Calculated properties

scandium aluminum nitride (Sc4Al3N7) (space group Immm, orthorhombic), biaxially strained by -1.2% in the (001) plane; PBEsol; unit-cell parameter a: 2.986 angstrom; unit-cell edge length b: 4.314 angstrom; unit-cell parameter c: 21.35 angstrom; mass per unit volume: 4.333 g cm⁻³; average nearest-neighbor distance: 2.095 angstrom; minimum distance from Al to its nearest neighbors: 2.019 angstrom
AlB3N4 (space group Imm2, orthorhombic); PBE+D3(BJ); unit-cell parameter a: 2.638 angstrom; unit-cell edge length b: 13.25 angstrom; unit-cell parameter c: 4.705 angstrom; mass per unit volume: 2.330 g cm⁻³; average nearest-neighbor distance: 1.499 angstrom; minimum distance from N to its nearest neighbors: 1.366 angstrom
SnSi2O6 (space group C222, orthorhombic), P = 2 GPa; PBEsol; unit-cell parameter a: 5.195 angstrom; unit-cell edge length b: 9.384 angstrom; unit-cell parameter c: 5.837 angstrom; mass per unit volume: 3.162 g cm⁻³; average nearest-neighbor distance: 1.646 angstrom; ⟨dNN⟩ (Sn site, 4-fold coordination): 1.922 angstrom
fluorite-type CoSi2; LDA; unit-cell parameter a: 5.286 angstrom; mass per unit volume: 5.177 g cm⁻³; average nearest-neighbor distance: 2.289 angstrom; minimum distance from Co to its nearest neighbors: 2.289 angstrom; maximum distance from Co to its first-shell neighbors: 2.289 angstrom [lab value: a = 5.37 Å (CaF2 type), density = 4.95 g/cm³ (cubic)]
Ti3HfCN3 (space group Amm2, orthorhombic); PBE; unit-cell parameter a: 3.087 angstrom; unit-cell edge length b: 8.700 angstrom; unit-cell parameter c: 6.164 angstrom; mass per unit volume: 7.546 g cm⁻³; average nearest-neighbor distance: 2.146 angstrom; minimum distance from N to its nearest neighbors: 2.143 angstrom
tin platinum selenide (SnPtSe4) (space group P-3m1, trigonal), biaxially strained by -0.75% in the (0001) plane; rVV10; unit-cell parameter a: 3.853 angstrom; unit-cell parameter c: 11.27 angstrom; mass per unit volume: 7.215 g cm⁻³; average nearest-neighbor distance: 2.671 angstrom; minimum distance from Sn to its nearest neighbors: 2.765 angstrom; maximum distance from Sn to its first-shell neighbors: 2.765 angstrom
Mn-Pd-Cu compound Mn7Pd4Cu17 (space group P4mm, tetragonal); PBE; unit-cell parameter a: 3.807 angstrom; unit-cell parameter c: 25.49 angstrom
lead hafnium tin oxide (Pb2HfSnO6) (space group Pmm2, orthorhombic); PBEsol; unit-cell parameter a: 4.097 angstrom; unit-cell edge length b: 8.147 angstrom; unit-cell parameter c: 4.155 angstrom; mass per unit volume: 9.671 g cm⁻³; average nearest-neighbor distance: 2.131 angstrom; minimum distance from Sn to its nearest neighbors: 2.016 angstrom
cobalt nickel silicide (Co2NiSi6) (space group P-3m1, trigonal), +1.2% uniaxial strain parallel to [0001]; PBE; unit-cell parameter a: 3.790 angstrom; unit-cell parameter c: 9.482 angstrom; mass per unit volume: 4.859 g cm⁻³; average nearest-neighbor distance: 2.320 angstrom; minimum distance from Si to its nearest neighbors: 2.308 angstrom; maximum distance from Si to its first-shell neighbors: 2.698 angstrom
ilmenite-type ZnSnO3 (space group R-3), +1% biaxial strain in the (0001) plane; PBEsol; unit-cell parameter a: 5.369 angstrom; unit-cell parameter c: 13.91 angstrom; mass per unit volume: 6.659 g cm⁻³; average nearest-neighbor distance: 2.042 angstrom; minimum distance from Zn to its nearest neighbors: 2.037 angstrom; maximum distance from Zn to its first-shell neighbors: 2.303 angstrom [lab value: unstrained ZnSnO3 (R-3): a = 5.284, c = 14.091 Å (powder, X-ray diffraction)]
ordered PdNiGe0.5Si1.5 (space group Pm, monoclinic), biaxially strained by +1% in the (001) plane; PBEsol; unit-cell parameter a: 5.448 angstrom; unit-cell edge length b: 3.439 angstrom; unit-cell parameter c: 5.843 angstrom; mass per unit volume: 7.389 g cm⁻³; average nearest-neighbor distance: 2.351 angstrom; minimum distance from Ge to its nearest neighbors: 2.335 angstrom
Y2Fe5Ni5 (space group Amm2), +3% biaxial strain in the (001) plane; PBE; unit-cell parameter a: 8.271 angstrom; unit-cell edge length b: 4.999 angstrom; unit-cell parameter c: 8.501 angstrom; mass per unit volume: 7.091 g cm⁻³; average nearest-neighbor distance: 2.528 angstrom; minimum distance from Y to its nearest neighbors: 2.771 angstrom
LaYB6C6 (space group R3m, rhombohedral), biaxially strained by -1% in the (0001) plane; PBEsol; unit-cell parameter a: 6.072 angstrom; unit-cell parameter c: 12.60 angstrom; mass per unit volume: 4.518 g cm⁻³; average nearest-neighbor distance: 1.662 angstrom; minimum distance from C to its nearest neighbors: 1.516 angstrom; maximum distance from C to its first-shell neighbors: 1.605 angstrom
tantalum niobium silicide (Ta2NbSi6) (space group C222, orthorhombic), biaxially strained by -1% in the (001) plane; PBEsol; unit-cell parameter a: 4.717 angstrom; unit-cell edge length b: 8.173 angstrom; unit-cell parameter c: 6.583 angstrom; mass per unit volume: 8.155 g cm⁻³; average nearest-neighbor distance: 2.566 angstrom; minimum distance from Nb to its nearest neighbors: 2.593 angstrom
forsterite (Mg2SiO4), P = 1.5 GPa; PBEsol; unit-cell parameter a: 10.14 angstrom; unit-cell edge length b: 5.956 angstrom; unit-cell parameter c: 4.750 angstrom; mass per unit volume: 3.257 g cm⁻³; average nearest-neighbor distance: 1.759 angstrom; minimum distance from Mg to its nearest neighbors: 2.035 angstrom [lab value: Mg2SiO4 (Pnma): a = 10.192, b = 5.978, c = 4.752 Å (diffraction, on the paper's own axes); Mg2SiO4 (olivine, Pnma) at ambient pressure: density = 3.22 g/cm³]
ordered ZnS0.75Se0.25 (space group P3m1, trigonal); PBE; unit-cell parameter a: 3.901 angstrom; unit-cell parameter c: 12.78 angstrom; mass per unit volume: 4.307 g cm⁻³; average nearest-neighbor distance: 2.371 angstrom
cadmium zinc oxide (CdZn5O6) (space group Cm, monoclinic), +1.6% uniaxial strain parallel to [001]; PBEsol; unit-cell parameter a: 12.02 angstrom; unit-cell edge length b: 3.266 angstrom; unit-cell parameter c: 7.954 angstrom; mass per unit volume: 5.904 g cm⁻³; average nearest-neighbor distance: 1.989 angstrom; minimum distance from O to its nearest neighbors: 1.948 angstrom
MnFeCo3Ni3 (space group P4mm), +4.5% uniaxial strain along [001]; PBEsol; unit-cell parameter a: 3.432 angstrom; unit-cell parameter c: 7.268 angstrom; mass per unit volume: 8.991 g cm⁻³; average nearest-neighbor distance: 2.427 angstrom; minimum distance from Mn to its nearest neighbors: 2.427 angstrom; maximum distance from Mn to its first-shell neighbors: 2.512 angstrom
ordered Sn0.75Ge0.75Si1.5N4 (space group P1, triclinic); r2SCAN; unit-cell parameter a: 5.976 angstrom; unit-cell edge length b: 8.133 angstrom; unit-cell parameter c: 8.145 angstrom; mass per unit volume: 4.669 g cm⁻³; average nearest-neighbor distance: 1.768 angstrom; minimum distance from Ge to its nearest neighbors: 1.809 angstrom
ordered W0.75Mo0.25O3 (space group P4, tetragonal), +1% uniaxial strain parallel to [001]; PBEsol; unit-cell parameter a: 5.230 angstrom; unit-cell parameter c: 7.961 angstrom; mass per unit volume: 6.402 g cm⁻³; average nearest-neighbor distance: 1.824 angstrom; minimum distance from O to its nearest neighbors: 1.730 angstrom; maximum distance from O to its first-shell neighbors: 1.903 angstrom
magnesium lead sulfide (MgPbS2) (space group Pmmn, orthorhombic), +2% uniaxial strain parallel to [100]; PBEsol; unit-cell parameter a: 3.917 angstrom; unit-cell edge length b: 5.679 angstrom; unit-cell parameter c: 7.887 angstrom; mass per unit volume: 5.596 g cm⁻³; average nearest-neighbor distance: 2.671 angstrom; minimum distance from S to its nearest neighbors: 2.608 angstrom
In4PAs2Sb (space group Amm2); PBEsol; unit-cell parameter a: 4.344 angstrom; unit-cell edge length b: 8.709 angstrom; unit-cell parameter c: 12.29 angstrom; mass per unit volume: 5.441 g cm⁻³; average nearest-neighbor distance: 2.617 angstrom; minimum distance from As to its nearest neighbors: 2.611 angstrom
NaLiClBr (space group R3m); PBE; unit-cell parameter a: 3.951 angstrom; unit-cell parameter c: 19.55 angstrom; mass per unit volume: 2.738 g cm⁻³; average nearest-neighbor distance: 2.744 angstrom; minimum distance from Na to its nearest neighbors: 2.817 angstrom; maximum distance from Na to its first-shell neighbors: 2.955 angstrom
Li2Co3F8 (space group R-3m); rev-vdW-DF2; unit-cell parameter a: 5.883 angstrom; unit-cell parameter c: 14.93 angstrom; mass per unit volume: 3.816 g cm⁻³; average nearest-neighbor distance: 2.004 angstrom
sodium chromium tin oxide (Na2Cr2SnO6) (space group C2/m, monoclinic); PBE+U; unit-cell parameter a: 5.323 angstrom; unit-cell edge length b: 9.253 angstrom; unit-cell parameter c: 5.866 angstrom; cell angle beta (conventional cell): 108.5 °
Ge2As2Te5 (space group P-3m1, trigonal), 29% unlike-species pairs, P-3m1 ordering; rev-vdW-DF2; unit-cell parameter a: 4.155 angstrom; unit-cell parameter c: 16.59 angstrom; mass per unit volume: 6.248 g cm⁻³; average nearest-neighbor distance: 2.918 angstrom [lab value: Ge2As2Te5 (trigonal, P-3m1): a = 4.084, c = 17.01 Å, density = 6.3 g/cm³ (X-ray density)]
rock-salt HfC (space group Fm-3m); PBEsol; unit-cell parameter a: 4.605 angstrom; mass per unit volume: 12.96 g cm⁻³; average nearest-neighbor distance: 2.302 angstrom; minimum pair distance r_min around Hf sites: 2.302 angstrom [lab value: a = 4.643 Å (NaCl type), density = 12.67 g/cm³ (NaCl type, X-ray density)]
VOCl (space group Pmmn), -2.4% biaxial strain in the (001) plane; r²SCAN+D3(BJ); unit-cell parameter a: 3.241 angstrom; unit-cell edge length b: 3.660 angstrom; unit-cell parameter c: 8.052 angstrom; mass per unit volume: 3.560 g cm⁻³; average nearest-neighbor distance: 2.076 angstrom; minimum distance from Cl to its nearest neighbors: 2.356 angstrom [lab value: VOCl (Pmmn): a = 3.3, b = 3.78, c = 7.91 Å (diffraction, on the paper's own axes); unstrained VOCl (Pmmn): density = 3340 kg/m³, or 3.34 g/cm³ (298 K)]
Si6C5Ge (space group Cm, monoclinic), P = 4 GPa; PBE; unit-cell parameter a: 16.88 angstrom; unit-cell edge length b: 3.137 angstrom; unit-cell parameter c: 5.626 angstrom; mass per unit volume: 3.555 g cm⁻³; average nearest-neighbor distance: 1.923 angstrom; minimum distance from Ge to its nearest neighbors: 2.213 angstrom
Sn3CuO4 (space group R3m), at 1 GPa; rev-vdW-DF2; unit-cell parameter a: 3.735 angstrom; unit-cell parameter c: 32.73 angstrom; mass per unit volume: 6.092 g cm⁻³; average nearest-neighbor distance: 2.125 angstrom; ⟨dNN⟩ (Cu site, 4-fold coordination): 2.116 angstrom
Sc2Se2Te (space group R3m, rhombohedral); PBE+D3(BJ); unit-cell parameter a: 3.880 angstrom; unit-cell parameter c: 28.38 angstrom; mass per unit volume: 5.056 g cm⁻³; average nearest-neighbor distance: 2.727 angstrom; minimum distance from Te to its nearest neighbors: 2.800 angstrom; maximum distance from Te to its first-shell neighbors: 2.800 angstrom
ordered W0.5Mo0.5SeTe (space group P3m1, trigonal); rev-vdW-DF2; unit-cell parameter a: 3.418 angstrom; unit-cell parameter c: 27.13 angstrom; mass per unit volume: 8.384 g cm⁻³; average nearest-neighbor distance: 2.613 angstrom; minimum distance from Mo to its nearest neighbors: 2.555 angstrom; maximum distance from Mo to its first-shell neighbors: 2.722 angstrom